{"compound": "bcc platinum", "method": "r2SCAN meta-GGA", "average volume per atom [Å³ per atom]": 15, "measured": "Pt (Fm-3m): volume 15.09 Å³/atom (diffraction)"}